| Compound | Space group | System | Theory | Remark | Highest Γ-point phonon frequency [cm^-1] | experiment |
|---|---|---|---|---|---|---|
| AuCuSnBi | #156 | (11-20) in-plane biaxial strain of +2% | DFT (PBE) | without LO-TO splitting | 160 | - |
| SiO2 | #227 | uniaxial strain ∥ [111]: +2.4%, transverse dimensions constant | DFT (LDA) | without LO-TO splitting | 1148 | unstrained SiO2 (rutile (stishovite), P42/mnm): highest zone-centre phonon = 967 cm⁻¹ (Raman scattering) |
| ordered K0.5Rb0.5Au | #225 | - | DFT (LDA) | without LO-TO splitting | 121 | - |
| Ge2As2STe4 | #8 | - | PET-OMAD-S (machine-learned potential) | without LO-TO splitting | 255 | - |
| ZrNb6N7 | #166 | - | PET-OMat-S (machine-learned potential) | without LO-TO splitting | 526 | - |
| ordered Mg0.5Zn0.5O | #187 | uniaxial strain ∥ [0001]: +1.6%, transverse dimensions constant | revPBE+D3(BJ) | without LO-TO splitting | 523 | - |
| GeBi2Se2Te2 | #119 | - | SevenNet-l3i5 (machine-learned potential) | without LO-TO splitting | 136 | - |
| ordered CdS0.5Se0.5 | #156 | under 2 GPa | SevenNet-l3i5 (machine-learned potential) | without LO-TO splitting | 255 | - |
| L12 Fe3Au | - | - | EAM (force field) | without LO-TO splitting | 223 | - |
| CuAu-ordered GaAlAs2 | P-4m2 | - | DFT (LDA) | without LO-TO splitting | 376 | - |
| ordered Ge0.875Si0.125 | #156 | - | GFN1-xTB (tight binding) | without LO-TO splitting | 316 | - |
| D03 Fe3Al | - | - | DFT (PBE) | without LO-TO splitting | 352 | - |